Computed values

Ba$_2$Cu$_2$Cd$_2$S$_5$ (space group C2/m, no. 12) | DD-RSH-CAM+SOC | calculated E$_g$ (direct): 2.715 eV [measured: band gap = 2.21 eV (UV-vis diffuse reflectance)]
Ni$_6$SnSb (space group P$\bar{6}$m2, no. 187) | r²SCAN | density of electronic states g(E) within roughly 0.2 eV on either side of the Fermi level: 0.622 states/eV per atom
KMgN$_3$O$_6$ (space group R3, no. 146) | r²SCAN (remark: doubtful) | hole effective mass (harmonic mean over directions): 4.477 mₑ
WNbMoAl (space group P4mm, no. 99), on the lattice of TiNbMoAl | r²SCAN | ⟨d$_{NN}$⟩: 2.748 Å | mean distance d$_{avg}$ of the 14 nearest atoms from the W site: 2.939 Å
Mo$_2$AlRh (space group Pmm2, no. 25) | PBEsol | mass density: 9.149 g/cm³ | ⟨d$_{NN}$⟩: 2.601 Å | lattice constant a: 2.730 Å | b lattice parameter: 4.407 Å | unit-cell parameter c: 4.854 Å | mean distance d$_{avg}$ of the 12 nearest atoms from the Al site: 2.742 Å
GaS (space group R$\bar{3}$m, no. 166), +1.5% shear strain between [11-20] and [0001] | HSE06+D3 | ⟨d$_{NN}$⟩: 2.329 Å | min. S–1NN distance: 2.329 Å | largest S–ligand distance in the first coordination shell: 2.330 Å
NaMg2AlSe4 (space group I-42m), on the lattice of NaMg2AlS4 | PBEsol+D3(BJ) | calculated bandgap energy: 2.97 eV
CoNi$_3$ (space group R$\bar{3}$m, no. 166), +1.6% biaxial strain in the (0001) plane | LDA | magnetic moment: 0.86 μ_B/atom [measured: unstrained Co0.25Ni0.75 (alloy, Fm-3m): saturation moment per atom = 0.89 μB]
La$_3$ZrO (space group Pm$\bar{3}$m, no. 221) | PBEsol | softest optical mode frequency at q = 0 (negative if unstable): 83.28 cm^-1 | λ: 0.649 | electronic mean free path ℓ at 300 K: 3.156 nm
PbPtO₄ (space group P2/m) | MACE-MPA-0 (machine-learned potential) | mean atomic volume: 13.2 Å3/atom
NaOsF6 (space group R-3m) | PBEsol | mean atomic volume: 14.0 Å3/atom
Ag$_2$RhCu (space group P4mm, no. 99), on the lattice of Ir2RhCu | r²SCAN | electron-phonon resistivity at 300 K: 11.7 micro-ohm cm